First-principles data

Calculations on a (101)-oriented La2SbS5 surface (Pbam, No. 55) with r2SCAN meta-GGA yield a surface energy of 0.57 J/m2. Calculations on CuZn3InS5 (P1) (temperature: 300) with HSE06 hybrid DFT yield a lattice thermal conductivity along c at 300 K by the Boltzmann equation in HSE06 of 10.92 W/(m K). With HSE06 hybrid DFT, we obtain for Na4GaAl2Si3O12Cl (Cc, No. 9) (temperature: 300) a share of the heat-carrying phonons' scattering that is by four-phonon collisions at 300 K by the Boltzmann equation in HSE06 of 13.5 % and a free path beyond which half of the heat is carried at 300 K by the Boltzmann equation in HSE06 of 97.3 nm. Calculations on Sc2GeSe (R-3m, No. 166) with HSE06 hybrid DFT (remark: without scattering by electrons; metallic, and in good metals electrons carry most of the heat; the lattice part leaves out scattering by electrons, so may be too high) yield an electronic thermal conductivity by Wiedemann Franz at 300 K (r2SCAN) of 29.00 W/(m K), a lattice thermal conductivity along a at 300 K by the Boltzmann equation in HSE06 of 12.86 W/(m K), a lattice thermal conductivity along b at 300 K by the Boltzmann equation in HSE06 of 12.86 W/(m K), a lattice thermal conductivity along c at 300 K by the Boltzmann equation in HSE06 of 12.11 W/(m K), a mean lattice thermal conductivity with one isotope of each element at 300 K by the Boltzmann equation in HSE06 of 13.63 W/(m K) and a lattice thermal conductivity in its best direction at 300 K by the Boltzmann equation in HSE06 of 12.86 W/(m K). Calculations on MgSeO4 (P2/c, No. 13) (without spin polarization) with r2SCAN+rVV10 yield a formation energy of -1.45 eV/atom. Experiment gives MgSeO4 (phase not stated) a formation enthalpy of -1.673 eV/atom (298 K). Calculations on a (112)-oriented LiBa3Zr5Ta3O21 surface (Cmc2_1, No. 36) with r2SCAN meta-GGA yield a surface energy of 1.17 J/m2. With r2SCAN meta-GGA, we obtain for Ac2Hg5 (Ibam, No. 72) a bulk modulus of 53 GPa. With isotropic Eliashberg theory in r2SCAN, we obtain for ZrNb5C4 (C2/m, No. 12) a superconducting temperature by isotropic Eliashberg theory of 0.8 K. Calculations on Ba3Ge2B6O16 (P-1, No. 2) with r2SCAN meta-GGA yield a calculated band gap of 4.98 eV. Calculations on calcite-type InBO3 with PBEsol, with HSE06's band energies yield a size of the Seebeck coefficient with 10¹⁸ holes per cm³, by that model of 670 μV/K and a holes' density-of-states mass on HSE06's bands of 5.84 mₑ. Calculations on Cs4MgCl6 (R-3c, No. 167) with HSE06 hybrid DFT yield a calculated least direct gap of 6.06 eV and a calculated band gap with spin-orbit coupling of 6.00 eV. Calculations on PtVO3 (P-1, No. 2) (temperature: 300, mass of: Pt, mass: 58.7) with Boltzmann equation in r2SCAN+U, with Pt's mass set to 58.7 (remark: without scattering by spins) yield a lattice thermal conductivity along b at 300 K by the Boltzmann equation in r2SCAN+U, with one element's mass changed of 5.12 W/(m K) and a lattice thermal conductivity along c at 300 K by the Boltzmann equation in r2SCAN+U, with one element's mass changed of 7.97 W/(m K). With r2SCAN meta-GGA, we obtain for BaLaSi2 (Cmcm) a bulk modulus of 43 GPa. With r2SCAN meta-GGA, we obtain for Co3Ge2Si (P1, No. 1) a volume of 11.5 Å³/atom. With AMSET without the carriers' screening of phonons (r2SCAN's bands fitted to HSE06's, with spin-orbit coupling), we obtain for In4Se3 (Pnnm) a share of polar phonons in the pure crystal's scattering of holes at 600 K of 94 %, a ratio of the best axis's peak power factor with holes at 600 K by AMSET to the worst axis's at that doping of 3.1, a peak power factor with holes at 600 K by AMSET along the best axis of 6.4 μW/(cm K²), a conductivity with 10¹⁹ holes per cm³ at 600 K by AMSET of 56 S/cm and a mobility with 10¹⁹ holes per cm³ at 600 K by AMSET of 35 cm²/(V s). With HSE06 hybrid DFT, we obtain for Ag2MoO4 (Fd-3m, No. 227) a calculated band gap of 3.65 eV. Experiment gives it an optical gap of 3.38 eV (the highest of five samples, the lowest being 3.30 eV, at an unstated temperature, by diffuse reflectance, on a powder). With r2SCAN meta-GGA, we obtain for Cu6Zn3Sn3Se4S8 (Cm, No. 8) a net magnetic moment of 0.00 μB/atom. Calculations on Mn3OF5 (C2/m, No. 12) with HSE06 hybrid DFT yield a calculated band gap of 2.73 eV. Calculations on a (101)-oriented TmPd2Si surface (Pnma, No. 62) with r2SCAN meta-GGA yield a work function of 3.28 eV. Calculations on a (11-20)-oriented Zn3In2Se6 surface (R3, No. 146) with r2SCAN meta-GGA yield a surface energy of 0.44 J/m2. With r2SCAN+U, we obtain for ZnMnGeO4 (Pnma, No. 62) a volume of 11.8 Å³/atom. With r2SCAN meta-GGA, we obtain for BiNbO4 (P-1, No. 2) an electronic permittivity by r2SCAN of 5.74. Calculations on a (110)-oriented BeTe surface (F-43m, No. 216) with r2SCAN meta-GGA yield an ionization energy of 5.49 eV. With r2SCAN meta-GGA, we obtain for inverse spinel Zn2SnO4 (P4_122, No. 91) a volume of 11.6 Å³/atom. Calculations on MgBe2As2 (P-3m1, No. 164) with BSE on r2SCAN yield a linear dichroism of the Be K edge of 2.35 Mb and a depth of the Be K edge's first peak under the conduction band by the Bethe-Salpeter equation of -0.9 eV. With r2SCAN+rVV10, we obtain for ScTi2N (Cmmm, No. 65) a bulk modulus of 128 GPa. Calculations on MgGaF5 (C2/c) with r2SCAN meta-GGA yield a volume of 11.8 Å³/atom. With r2SCAN meta-GGA, we obtain for Li3Nb3TeO12 (P1, No. 1) a volume of 11.0 Å³/atom. Calculations on Ca3Sn2O7 (Cmc2_1, No. 36) with r2SCAN+rVV10 yield a calculated band gap of 3.54 eV. Calculations on ZnSnBiAs (R3m, No. 160) with r2SCAN+rVV10, with independent particles yield a film's extinction coefficient k at 193 nm of 2.10 and a film's refractive index n at 193 nm of 0.94. With the Boltzmann equation for a metal (on r2SCAN's electron-phonon coupling, with PBEsol's spin-orbit correction), we obtain for Th2Hg3Sn3 (Pmmm, No. 47) a mean free path of electrons at 300 K in r2SCAN, with any correction for spin-orbit coupling of 5.1 nm, a phonon-limited resistivity at 300 K in r2SCAN, with any correction for spin-orbit coupling of 35.14 μΩ cm, a resistivity at 300 K of a square wire 8 nm wide in r2SCAN, with any correction for spin-orbit coupling of 48.4 μΩ cm, a Drude lifetime of the electrons at 300 K of 6.25 fs, a ratio of the highest to the lowest resistivity by direction in r2SCAN, with any correction for spin-orbit coupling of 1.20 and a phonon-limited resistivity at 300 K along the best direction in r2SCAN, with any correction for spin-orbit coupling of 32.62 μΩ cm. Calculations on TbCuAl (P-62m, No. 189) with r2SCAN meta-GGA yield a width of the hyperbolic range of photon energy of 0.00 eV, a chroma C* of 0.0, a lightness L* of 78, a redness a* of 0.00, a yellowness b* of 0.0 and a least plasma energy over polarisations of 3.20 eV.